Simulation summary

At the DD-RSH-CAM with spin-orbit coupling level, lithium strontium calcium hydride (Li$_2$SrCaH$_6$) [R32, rhombohedral] shows a computed bandgap energy of 3.79 eV.

According to DFT-HSE06, WBO4 [I41/a] has a computed bandgap energy of 2.68 eV.

According to DFT-HSE06, barium lead iodide (BaPb$_2$I$_6$) [R-3, rhombohedral] has a computed bandgap energy of 3.72 eV.

At the DFT-HSE06 level, LiPO$_3$ [Ibam, orthorhombic] shows a computed bandgap energy of 7.42 eV.

According to DFT-r2SCAN, InAlTe2 [I4/mcm] has a computed bandgap energy of 0.16 eV.

According to DD-r2SCANH with spin-orbit coupling, ZnSc2S4 [Fd-3m] has a computed bandgap energy of 1.85 eV. As measured, it has a band gap of 2.07 eV (powder, diffuse reflectance).

According to DFT-r2SCAN, EuAgIn intermetallic [Imm2, orthorhombic] has a computed bandgap energy of 0.00 eV.

At the G0W0 with spin-orbit coupling level, vacancy-ordered double perovskite Cs$_2$TeCl$_6$ shows a computed bandgap energy of 4.29 eV. Experimentally, it has an optical gap of 3.15 eV (powder, 300 K, UV-vis absorption).

According to r2SCAN+rVV10, rubidium scandium selenide (RbScSe$_2$) [R-3m, rhombohedral] has a computed bandgap energy of 1.72 eV.

At the HSEsol level, La$_2$IBr$_2$ [C2/m, monoclinic] shows a computed bandgap energy of 0.54 eV.

At the DFT-r2SCAN level, Na$_3$YP$_6$O$_{18}$ [P312, trigonal] shows a computed bandgap energy of 5.72 eV.

At the DFT-r2SCAN level, Hf$_2$O(PO$_4$)$_2$ [I4/m, tetragonal] shows a computed bandgap energy of 5.85 eV.

At the DFT-r2SCAN level, AgCrOF$_5$ [Cm, monoclinic] shows a computed bandgap energy of 0.24 eV.

At the DFT-r2SCAN level, rhenium copper carbide (Re$_4$Cu$_3$C) [P-6m2, hexagonal] shows a computed bandgap energy of 0.00 eV.

According to DFT-HSE06, Cs$_5$Pt$_4$Tl intermetallic [P-42m, tetragonal] has a computed bandgap energy of 0.74 eV.

According to r2SCAN+U+rVV10, AlMoBr8 [Cmcm] has a computed bandgap energy of 0.60 eV.

At the DFT-HSE06 level, KB$_2$PO$_6$ [P2$_1$, monoclinic] shows a computed bandgap energy of 7.79 eV.

At the DFT-r2SCAN level, Ag$_2$GeTe$_3$ [Cc, monoclinic] shows a computed bandgap energy of 0.11 eV. In the lab, Ag2GeTe3 (phase not stated) shows a band gap of 0.25 eV (electrical).

At the DFT-HSE06 level, Cs$_2$Li$_4$Te$_2$Se [I4/mmm, tetragonal] shows a computed bandgap energy of 3.08 eV.

At the DFT-HSE06 level, cesium rubidium hafnium fluoride (CsRbHfF$_6$) [Cc, monoclinic] shows a computed bandgap energy of 8.73 eV.

At the DFT-PBE level, manganese molybdenum fluoride (MnMoF$_6$) [R-3, rhombohedral] shows a computed bandgap energy of 0.00 eV.

At the DFT-r2SCAN level, lead gold fluoride (PbAuF$_8$) [P-1, triclinic] shows a computed bandgap energy of 0.61 eV.

At the HSEsol level, sodium copper gallium telluride (NaCuGa$_2$Te$_4$) [I-4, tetragonal] shows a computed bandgap energy of 1.48 eV.

At the DFT-PBE level, Sr2CuPdO4 [I-42m] shows a computed bandgap energy of 0.00 eV.